Relaxed structures from a DFT study of interstitial F in TeO2 (P41212)

They can include metastable forms and reference structures, such as a clean host or a free molecule. Learned potentials proposed many of the starting structures, and made any amorphous part.

A periodic cell (FO32Te16, charge -1), relaxed in r2SCAN with forces of up to 0.12 eV/Å left:
49
Lattice="-9.6885 0 0 0 -9.6885 0 -4.8443 -4.8443 7.7035" pbc="T T T"
O -3.054 -6.077 0.414
O -7.914 -1.302 0.376
O -3.06 -1.161 0.416
O -8.011 -6.03 0.544
O -4.03 -3.577 1.213
O -8.869 -8.629 1.321
O -4.122 -8.474 1.373
O -8.994 -3.637 1.422
F -5.518 -5.631 1.599
Te -2.559 -2.297 1.845
Te -2.602 -7.118 1.934
Te -7.405 -2.307 1.89
Te -7.566 -7.164 1.99
O -11.036 -10.285 2.39
O -6.163 -10.345 2.433
O -11.216 -5.391 2.469
O -9.116 -6.872 3.062
O -3.754 -11.506 3.228
O -8.587 -11.432 3.227
O -3.821 -6.715 3.322
O -6.929 -5.824 3.474
Te -9.856 -9.789 3.756
Te -4.95 -9.832 3.786
Te -9.874 -5.067 3.763
Te -5.185 -5.124 3.787
O -6.438 -8.433 4.31
O -11.361 -3.636 4.326
O -11.438 -8.516 4.352
O -6.448 -3.5 4.372
O -10.337 -10.932 5.166
O -5.466 -10.847 5.288
O -10.391 -6.057 5.278
O -5.291 -6.052 5.448
Te -11.915 -12.241 5.742
Te -7.028 -7.356 5.743
Te -7.067 -12.182 5.807
Te -11.97 -7.404 5.782
O -8.249 -8.95 6.14
O -13.173 -4.168 6.22
O -8.332 -4.13 6.242
O -13.21 -9.02 6.313
O -10.758 -12.769 7.13
O -10.782 -7.935 7.138
O -5.906 -12.785 7.17
O -5.95 -7.934 7.194
Te -9.436 -9.555 7.518
Te -9.496 -14.38 7.619
Te -14.352 -4.765 7.563
Te -14.388 -9.558 7.678

A periodic cell (FO32Te16, charge +1), relaxed in r2SCAN with forces of up to 0.18 eV/Å left:
49
Lattice="-9.6885 0 0 0 -9.6885 0 -4.8443 -4.8443 7.7035" pbc="T T T"
O -3.23 -6.077 0.214
O -7.957 -1.268 0.445
F -5.794 -5.614 0.486
O -2.95 -1.198 0.521
O -8.278 -6.242 0.565
O -4.075 -3.727 1.187
O -4.085 -8.527 1.365
O -9.083 -8.685 1.516
O -8.958 -3.667 1.471
Te -2.688 -7.093 1.813
Te -7.568 -7.203 2.028
Te -2.563 -2.361 1.957
Te -7.45 -2.267 1.967
O -6.248 -10.284 2.486
O -11.196 -5.415 2.485
O -11.077 -10.508 2.777
O -6.637 -5.59 2.887
O -3.949 -6.621 3.099
O -3.916 -11.613 3.187
O -8.894 -6.828 3.326
O -8.611 -11.448 3.376
Te -5.082 -4.95 3.712
Te -4.963 -9.865 3.798
Te -9.903 -5.051 3.816
Te -9.763 -9.747 3.862
O -11.445 -8.48 4.288
O -6.343 -8.304 4.279
O -6.478 -3.579 4.372
O -11.318 -3.503 4.418
O -5.516 -10.856 5.303
O -10.51 -6.028 5.31
O -5.269 -5.952 5.308
O -10.043 -10.547 5.709
Te -6.876 -7.227 5.727
Te -7.089 -12.232 5.797
Te -11.972 -7.482 5.78
Te -11.979 -12.342 5.945
O -8.085 -8.916 6.07
O -8.364 -4.201 6.249
O -13.255 -4.106 6.306
O -13.094 -9.123 6.383
O -10.637 -8.073 7.032
O -5.785 -7.804 7.144
O -5.976 -12.806 7.217
O -10.822 -12.991 7.251
Te -9.325 -9.49 7.316
Te -14.424 -14.458 7.673
Te -14.39 -9.535 7.7
Te -9.459 -4.813 7.652
